Cs2TeO4 (P4122), start: r²SCAN
functional: GW (G0W0 from r2SCAN)
calculated E_gap: 4.8 eV

ZrZn (Pm-3m)
functional: r²SCAN
atomic volume: 18 Å^3/atom
experiment: volume 18.56 Å³/atom (diffraction)

NaLi2Cu3N2 (C2)
functional: r²SCAN
density: 3.85 g/cm^3
decomposition energy (negative if stable): 24 meV/atom
cohesive energy Ec: 3.37 eV per atom

Ag3BO3 (R32)
functional: r²SCAN
heat of formation: -1.0 eV per atom

K2TiOF4 (P4mm)
functional: HSE
heat of formation: -3.2 eV per atom

Sr3InN (Pm-3m)
functional: r²SCAN
heat of formation: -0.6 eV per atom

BaSrSeS (R3m)
functional: a calculation of effective masses (r2SCAN on HSE06's structure, without spin-orbit coupling)
abs(Ev↑ − Ev↓): 0.00 eV

CsSbO2 (C2/c)
functional: r2SCAN with independent particles and HSE06's gap
α(350 nm): 1.76 per μm

GeSb2Se3S (R3m)
functional: r2SCAN, of the electrons alone, at long wavelengths
birefringence δ: 1.390
refraction index: 4.855

BaPtPH (P213), temperature: 300, carriers: holes, doping: 19
functional: AMSET in r2SCAN with spin-orbit coupling
Seebeck coefficient calculated with AMSET at room temperature and a hole concentration of 10¹⁹ cm⁻³: 466 uV/K

scheelite-type NaTcO4 (I41/a)
functional: r²SCAN
atomic volume: 14 Å^3/atom

Li2NiCoO4 (P2/m)
functional: r2SCANh
magnetic moment: 0.1 μB/atom

Ca2Si2Br (R-3m)
functional: r2SCAN+rVV10
magnetic moment: 0.0 μB/atom

scheelite-type HfGeO4
functional: HSE
calculated Eg (direct): 6.31 eV

Ti2AsSe (P-6m2)
functional: PBEsol with the coupling to phonons
linear specific heat coefficient: 9.40 mJ/(mol K²)

K2Sr2ThO5 (C2/m)
functional: r²SCAN
heat of formation: -2.9 eV per atom

Ac2Th2O6Te (P4/nmm)
functional: r²SCAN
conduction-band density of states effective mass: 1.07 m₀
electron effective mass in the lightest direction: 0.62 m₀
energy separation to the next conduction band at the CBM: 0.05 eV
valence-band DOS effective mass: 5.02 m₀
hole effective mass in the lightest direction: 0.44 m₀
energy separation to the next band at the valence band maximum: 0.08 eV

RbTiF5 (P4/m)
functional: HSE
calculated Eg (direct): 6.30 eV

Sr2SiSeS3 (P21)
functional: r²SCAN
clamped-ion dielectric permittivity ε(∞): 4.43
min ω_opt(Γ): 67 cm-1
frequency of the highest optical mode at the Γ point (LO–TO splitting included): 560 cm-1
mean polar phonon frequency: 100 cm-1

Y3Si3Cl2 (C2/m)
functional: r2SCAN+rVV10
current spin polarisation (positive for majority spin): 0.0 %
vF (rms): 3.36 10⁵ m/s
lowest intraband plasma frequency over all polarization directions: 0.94 eV
resistivity × mean free path (ρλ): 40.0 10⁻¹⁶ Ω m²
best-axis resistivity scaling figure of merit ρ0 × λ: 21.8 10⁻¹⁶ Ω m²
ρ × λ (worst-case axis): 164.0 10⁻¹⁶ Ω m²

TiIn7 (Amm2)
functional: r²SCAN
atomic volume: 25 Å^3/atom

TaNbN2Cl2 (Pmmn)
functional: r2SCAN+rVV10
density: 5.94 g/cm^3
decomposition energy (negative if stable): 71 meV/atom
cohesive energy Ec: 5.97 eV per atom
density of states at the Fermi level: 0.26 per eV per atom

Sb2O3 (P42/nmc)
functional: r2SCAN+rVV10
min ω_opt(Γ): -68 cm-1
frequency of the highest optical mode at the Γ point (LO–TO splitting included): 750 cm-1

RbBSe2 (C2/c)
functional: r2SCAN+rVV10
density: 4.01 g/cm^3
decomposition energy (negative if stable): 30 meV/atom
cohesive energy Ec: 3.88 eV per atom